NaMgSb in P4/nmm; GGA-PBE; volume per atom 27.9 Å³/atom [expt.: volume = 27.57 Å³/atom (diffraction)]
HoLu(BO3)2 in P-1; GGA-PBE; density ρ 6.80 g/cm^3; energy relative to competing phases 28 meV per atom
BaTe₂ in I4/mcm; r2SCAN meta-GGA; net magnetization 0.00 Bohr magnetons per atom
YCuSb2 in P4/nmm; r2SCAN meta-GGA; E_f -0.70 eV per atom
BaInGa in P6₃mc; r2SCAN meta-GGA; volume per atom 30.4 Å³/atom
wurtzite InN; HSE06 hybrid DFT; calculated VBM–CBM gap 0.67 eV [expt.: band gap = 0.7 eV (wurtzite, 298 K, approximate)]
Ti4SnB2Te in P-6m2, no spin; r2SCAN meta-GGA; density ρ 5.95 g/cm^3; cohesive energy 5.19 eV per atom; density of states at the Fermi energy 0.48 per eV per atom
Li₅Fe₂N₄ in I222; GGA-PBE; calculated minimum direct band gap 0.22 eV
B₄H₄S₆ in P1; r2SCAN meta-GGA; density ρ 1.48 g/cm^3; energy relative to competing phases 68 meV per atom; cohesive energy 4.04 eV per atom
Cs2RbLiSn4 in Cmcm; HSE06 hybrid DFT; calculated VBM–CBM gap 1.42 eV
ZrMn₆Sn₂Ge₂As₂ in P6/mmm; r2SCAN meta-GGA; density ρ 7.32 g/cm^3; energy relative to competing phases 163 meV per atom; cohesive energy 3.68 eV per atom; density of states at the Fermi energy 0.55 per eV per atom
KCu4Te3Se in R-3m; r2SCAN meta-GGA; density ρ 5.00 g/cm^3; energy relative to competing phases 30 meV per atom; cohesive energy 3.19 eV per atom; density of states at the Fermi energy 0.50 per eV per atom
CsPt₂Te₃ in R3̄m; r²SCAN+rVV10; E_f -0.68 eV per atom
CoFe₂RuO₆ in R3; r²SCAN+U (remark: the magnetic order is undecided); net magnetization 0.10 Bohr magnetons per atom
AlWO₄ in C2/m; r²SCAN+rVV10; density ρ 7.73 g/cm^3; energy relative to competing phases -30 meV per atom; cohesive energy 6.68 eV per atom [expt.: density = 7.69 g/cm³ (single crystal)]
CePr2I2Br5 in I4/mmm; r²SCAN+U; E_f -1.93 eV per atom